First-principles data

crystal & space group & system & method & remark & result & experiment \\
\hline
LiCoO2 & Pmmn & - & HSE06 hybrid DFT & doubtful & calculated Eg 2.83 eV & - \\
Rb2WOCl5 & I4mm & -0.75% uniaxial strain along [001] & BLYP & - & density of states N(E) averaged over approximately EF ± 0.2 eV 0.452 states/eV per atom & - \\
SnS & Cmc2_1 & -1.5% biaxial strain in the (001) plane & r²SCANh & - & calculated Eg 1.59 eV & unstrained SnS (orthorhombic, Pnma): band gap = 1.07 eV (ceramic) \\
RbCdYBr3Cl3 & P1 & - & r²SCAN-L & - & ΔH_mix relative to RbCdYBr6 (P312) and RbCdYCl6 (P312) -1.890 meV per atom & - \\
Ta5MoCN5 & P3m1 & - & HSE06 hybrid DFT & - & formation enthalpy -0.96 eV per atom & - \\
InGa5Bi6 & P3m1 & at 8 GPa & DFT-LDA & - & calculated Eg 0.00 eV & - \\
BaGeAs2O8 & C2/m & -3% biaxial strain in the (001) plane & r2SCAN meta-GGA & - & atomic volume 13.4 Å³/atom & - \\
Ge3Si7 & R3m & +0.75% biaxial strain in the (0001) plane & HSE06 hybrid DFT & - & calculated Eg 1.03 eV & Si0.7Ge0.3 (alloy, amorphous): optical gap = 1.5 eV (film, hydrogenated (a-SiGe:H), Tauc plot) \\